According to PBEsol, hexagonal IrS2Tl (space group P63/mmc, No. 194) has a compression modulus of 75 GPa. According to BEEF-vdW, triclinic C22H10Cl4N2 (space group P-1, No. 2) (at 1.5 gigapascals) has an electron effective mass of 2.29 m0. At the rev-vdW-DF2 level, rhombohedral tantalum disulfide (TaS2) (space group R-3m, No. 166) (uniaxial strain ε = -3% along [11-20]) shows an electronic density of states near the Fermi level (within about 0.2 eV) of 0.482 states/eV per atom, an average Fermi velocity of 5.390 10⁵ m/s, a strain energy of 9.515 meV/atom and an axial stress under uniaxial loading (tensile positive) of -5.172 GPa. At the PET-OMat-S (machine-learned potential) level, Ag3PS4 (space group I-42m) (remark: without LO-TO splitting) shows a highest Γ-point phonon frequency of 461 cm⁻¹. At the r2SCAN level, phi-AgIn2 (space group I4/mcm, No. 140) shows an average volume per atom of 22.4 Å³ per atom. When AgIn2 (I4/mcm) is measured, the volume is 22.17 Å³/atom (diffraction). According to r2SCAN, orthorhombic CoIn2 (space group Fddd, No. 70) (uniaxial strain ε = -0.75% along [001]) has an average volume per atom of 18.0 Å³ per atom. In the lab, unstrained CoIn2 (Fddd) shows a volume of 18.46 Å³/atom (diffraction). At the RPA@r2SCAN level, orthorhombic germanium selenide (GeSe) (space group Pmma, No. 51) shows a formation energy of -0.18 eV/atom. When GeSe (Pnma) is measured, the formation enthalpy is -0.261 eV/atom (298.15 K, fluorine combustion calorimetry). According to PBEsol, MgRuGa (space group Amm2) has an electronic density of states near the Fermi level (within about 0.2 eV) of 0.383 states/eV per atom, a VRH shear modulus G of 68.52 GPa, a Hill-averaged Young's modulus of 175.5 GPa, a polycrystalline Poisson's ratio ν (Hill average) of 0.281, a v_L (polycrystal) of 5.520 km s⁻¹ and an isotropic aggregate V_S of 3.047 km s⁻¹.